DFT results

We ran PBE+D3(BJ) on cubic perovskite CsCaBr3 in Pm-3m and found that its theoretical smallest direct gap is 4.767 eV.
We ran GW (G0W0@PBE) on BN in P-6m2 (+1.5% biaxial strain in the (0001) plane) and found that its theoretical smallest direct gap is 5.937 eV. Measurements on BN (hexagonal (layered), P63/mmc) find a smallest direct gap of 6.42 eV (film, 300 K, photocurrent excitation spectroscopy).
We ran HSE03 on cubic InP in F-43m, #216 (+2.4% uniaxial deformation along [111], cell otherwise fixed) and found that its theoretical smallest direct gap is 1.073 eV. Experiment gives InP (F-43m) a band gap of 1.3 eV (p-type).
When AlInN2 in R3m, #160 (-3% equibiaxial strain in (0001)) is calculated with r2SCAN+rVV10, the theoretical smallest direct gap is 1.067 eV. When Al0.5In0.5N (alloy, wurtzite, P63mc) is measured, the optical gap is 2.56 eV (film, sputtered on sapphire, degenerate n-type 10^20-10^21 cm-3, Burstein-Moss shifted).
We ran HSE06 on cubic CeO2 and found that its theoretical smallest direct gap is 3.652 eV. Experimentally, it has a smallest direct gap of 3.27 eV (cubic fluorite, powder, UV-vis absorption).
When SnSi3 in R3m, #160 is calculated with HSE06@PBE, the theoretical smallest direct gap is 0.908 eV.
When AlH3 in R-3c, #167 (external pressure of 10 GPa) is calculated with PBE0, the theoretical smallest direct gap is 5.547 eV. When AlH3 (R-3c) at ambient pressure is measured, the optical gap is 3.72 eV (powder, UV-vis diffuse reflectance absorption edge).
When antiperovskite Ca3NSb (+2.4% [001] uniaxial strain) is calculated with HSE06, the theoretical smallest direct gap is 1.058 eV.
When defect chalcopyrite ZnGa2S4 in I-4 is calculated with HSE06@PBE, the theoretical smallest direct gap is 3.527 eV.
We ran PBE0@PBE on YSeH in P-6m2, #187 (+2.4% [11-20] uniaxial strain) and found that its theoretical smallest direct gap is 3.273 eV.
We ran HSE06 on Mg2CaSb2 in P-3m1, #164 (+1% equibiaxial strain in (0001)) and found that its theoretical smallest direct gap is 1.800 eV.
When rutile SnO2 (external pressure of 8 GPa) is calculated with HSE06@PBE, the theoretical smallest direct gap is 3.151 eV. Experiment gives SnO2 (tetragonal, P42/mnm) at ambient pressure a band gap of 3.6 eV.
We ran PBE0@PBE on CsK2Sb in Fm-3m and found that its theoretical smallest direct gap is 2.180 eV. In the lab, it shows a band gap of 1.0 eV (cubic, AlCu2Mn type, p-type).
When calcite-type ScBO3 (external pressure of 4.5 GPa) is calculated with HSE06, the theoretical smallest direct gap is 6.485 eV.
We ran PBEsol on MgCdSe2 in R3m, #160 and found that its theoretical smallest direct gap is 1.247 eV.
We ran HSE06@PBE on α-B in R-3m (at 7.5 GPa) and found that its theoretical smallest direct gap is 2.114 eV. Measurements on B (amorphous) find a smallest direct gap of 1.38 eV (film, from spectral dependence of imaginary permittivity, optical constants).
We ran r2SCAN on alpha-GeTe in R3m, #160 (-1% equibiaxial strain in (0001)) and found that its theoretical smallest direct gap is 0.869 eV.
When ZrSiC2 in P3m1, #156 (+1.2% [11-20] uniaxial strain) is calculated with HSE06@PBE, the theoretical smallest direct gap is 1.690 eV.
When Ba2PI in R-3m, #166 is calculated with HSE06@PBE, the theoretical smallest direct gap is 1.892 eV.
When zinc blende BeTe is calculated with GW (G0W0@PBE), the theoretical smallest direct gap is 4.644 eV. As measured, it has a smallest direct gap of 4.1 eV (298 K).
We ran PBE0@PBE on hafnon (HfSiO4) and found that its theoretical smallest direct gap is 8.640 eV.
We ran HSE06@PBE on ferroelectric NaNO2 (-1% equibiaxial strain in (010)) and found that its theoretical smallest direct gap is 4.518 eV. Experimentally, unstrained NaNO2 (Imm2) has an optical gap of 3.14 eV (293.15 K, optical absorption edge).
We ran GW (G0W0@PBE) on GaAl2N3 in P3m1 (-2% biaxial strain in the (0001) plane) and found that its theoretical smallest direct gap is 4.521 eV. In experiments on GaAl2N3 (alloy, P63mc), the band gap is 4.87 eV (film, optical transmittance and reflectance).
We ran PBEsol on ScAlN2 in R-3m (-0.8% biaxial strain in the (0001) plane) and found that its theoretical smallest direct gap is 2.505 eV.